## rhombohedral Bi
PBE results
V/N: 36.8 Å3/atom
experiment: volume = 35.38 Å³/atom (diffraction)

## Al12As9SbP2 (space group #6)
HSE06 results
computed band-gap energy: 1.97 eV

## (010)-oriented MoPt2-type VPt2 surface, 7.6 Å film
LDA results
remark: doubtful: it includes the strain energy of another functional's geometry
E_surf: 3.19 J/m^2

## SnCaZn2Hf4O12 (space group Immm)
SevenNet-l3i5 (machine-learned potential) results
G_H: 76.60 GPa
Hill-averaged Young's modulus: 200.5 GPa
ω_max(Γ) of the simulation cell: 755.7 cm⁻¹
polycrystalline Poisson's ratio ν (Hill average): 0.309
longitudinal sound speed in the polycrystalline material: 5.914 km s⁻¹
transverse elastic wave velocity in the polycrystal: 3.112 km s⁻¹

## (111)-oriented Ru3Sb surface (space group #221), 4.5 Å film
PBEsol results
mean nearest-neighbor separation: 2.600 Å
film thickness (nucleus to nucleus): 2.767 Å
minimum interatomic distance: 2.536 Å

## GaAl6N7 (space group #160), Si_{Al} defect (site 4 of 6), 16.7% Si
r2SCAN results
computed largest energy gap near the Fermi level: 2.095 eV
computed E_LUMO − E_HOMO: 0.000 eV

## rock-salt LuSe
PET-OMAD-S (machine-learned potential) results
V/N: 22.0 Å3/atom
experiment: volume = 21.67 Å³/atom (diffraction)

## Sc3In, thin (111)-oriented layer, about 8 Å thick, with Cd for the outermost In
PBE results
DOS near E_F (about ±0.2 eV): 1.650 states/eV per atom

## SbVC2 (space group #160), atomically thin sheet, 2 layers
HSE06 results
remark: doubtful: the step to a band edge, which was taken from another method's bands, may not hold here
EA: 5.48 eV

## (001)-oriented rock-salt YAs surface (space group #225), 14.6 Å film
PBE results
mean nearest-neighbor separation: 2.873 Å
film thickness (nucleus to nucleus): 11.79 Å
minimum interatomic distance: 2.817 Å

## (11-20)-oriented NaBiSe2 surface (space group #160), 7.4 Å film
PBEsol results
EA: 3.67 eV

## D03-ordered Fe3Al
PBEsol results
lattice parameter a: 5.686 Å
experiment: a = 5.78 Å (face-centred cubic)

## NiZn, thin (110)-oriented layer, about 8 Å thick
PBE results
DOS near E_F (about ±0.2 eV): 0.473 states/eV per atom

## GaAl3N4 (space group #215), Pb_{Al} defect, 1 in 12
LDA results
total spin magnetic moment of the cell: 0.926 Bohr magnetons
largest local magnetic moment (spin contribution): 0.163 Bohr magnetons

## NaAgO (space group F-43m), (110) surface, 9.9 Å film
PBEsol results
E_surf: 0.20 J/m^2

## (110)-oriented thortveitite-type Mn2V2O7 surface, 10.2 Å film
r2SCAN results
ionization potential (IP): 6.00 eV
experiment: Mn2V2O7 (phase not stated): ionisation energy = 5.5 eV (film, UPS)